Computed values

We ran PBEsol on Ti4AuIn3 [P4/mmm] and found that its DOS within ~0.2 eV of E_F is 0.874 states/eV per atom. We ran PBEsol on rock-salt InN [Fm-3m] (remark: without LO-TO splitting) and found that its highest-frequency Γ mode without LO–TO splitting is 274 cm⁻¹. In experiments on InN (F-43m), the highest zone-centre phonon is 457 cm⁻¹ (film, Raman scattering). When PbS₂Se₂Sn₂Zn [Cm, no. 8] is calculated with LDA, the enthalpy of formation is -0.52 eV/atom. We ran PBEsol on GePt₄Si₃ [Pm, no. 6] and found that its lowest zone-center optical phonon frequency (negative if imaginary) is 19.37 cm⁻¹. We ran HSEsol on ceria (CeO2) [Fm-3m] (-2.4% biaxial strain in the (001) plane, other dimensions held) and found that its computed VBM–CBM gap is 3.75 eV. When unstrained CeO2 (Fm-3m) is measured, the band gap is 3.2 eV (bulk). We ran vdW-DF2 on Br₄Cl₂Cs₃Rb₃ [C2, no. 5] and found that its CBM effective mass is 0.38 m_e. We ran rev-vdW-DF2 on GeSSe [Pmn2₁, no. 31] and found that its volume is 21.6 Å3/atom. We ran r2SCAN on MgZnZr₂ [P4/mmm, no. 123] and found that its ρ_0 × λ (∥ c) is 18.10 10⁻¹⁶ Ω m².